CaTiCl6 (R-3) was studied in r2SCAN+rVV10, where its volume equals 24 Å^3/atom. AsP (P3m1) was studied in r2SCAN meta-GGA, where its volume equals 25 Å^3/atom. LaSbTe3 (R3m) was studied in optB86b-vdW, where its volume equals 35 Å^3/atom. Within r2SCAN meta-GGA, gamma-TiCu (P4/nmm) is found to have a volume of 14 Å^3/atom. Experiment gives it a volume of 14.22 Å³/atom (diffraction). MgZnTe3 (Pnma) was studied in r2SCAN+rVV10, where its volume equals 29 Å^3/atom. Within r2SCAN meta-GGA, Sc15Ru20In4Ga (P1) is found to have a volume of 16 Å^3/atom. Within r2SCAN+rVV10, BiMgCdAlTe2 (R3m) is found to have a volume of 31 Å^3/atom. Cs2HgCdF6 (Fm-3m) was studied in r2SCAN meta-GGA, where its volume equals 19 Å^3/atom. PdSn4 (Ccce) was studied in r2SCAN meta-GGA, where its volume equals 24 Å^3/atom. Experimentally, it has a volume of 23.55 Å³/atom (diffraction). AgZnBeAlSe4 (I-4) was studied in HSE06 hybrid DFT, where its volume equals 22 Å^3/atom. SmS2 (samarium disulfide) (Immm) was studied in r2SCAN meta-GGA, where its volume equals 24 Å^3/atom. Ti6Ge2N9 (P-3m1) was studied in r2SCAN meta-GGA, where its volume equals 10 Å^3/atom. ZrTeO4 (C2/c) was studied in r2SCAN meta-GGA, where its volume equals 12 Å^3/atom. Within r2SCAN meta-GGA, SrBr2 (Pbca) is found to have a volume of 34 Å^3/atom. In experiments on SrBr2 (P4/n), the volume is 32.08 Å³/atom (diffraction). Within r2SCAN+rVV10, Rb2GeSbOS3I (P21) is found to have a volume of 29 Å^3/atom. NbMo3N (P4/nmm) was studied in r2SCAN meta-GGA, where its volume equals 14 Å^3/atom. Within HSE06 hybrid DFT, Li2TiO3 (C2/c) is found to have a volume of 9 Å^3/atom. Within r2SCAN meta-GGA, PtS (platinous sulfide) (P4_2/mmc) is found to have a volume of 19 Å^3/atom. Measurements on it find a volume of 18.36 Å³/atom (diffraction). Within r2SCAN meta-GGA, MgZn4InAlO8 (Pm) is found to have a volume of 12 Å^3/atom. Nb12PtGe3 (Fm-3) was studied in r2SCAN meta-GGA, where its volume equals 17 Å^3/atom. Ta7Ir6B8 (P6/m) was studied in r2SCAN meta-GGA, where its volume equals 12 Å^3/atom. Within r2SCAN meta-GGA, CaSn2N2 (R-3m) is found to have a volume of 19 Å^3/atom. Within r2SCAN meta-GGA, Al9Bi2Sb9 (R3m) is found to have a volume of 30 Å^3/atom. cubic perovskite BaMoO3 (Pm-3m) was studied in r2SCAN+rVV10, where its volume equals 13 Å^3/atom.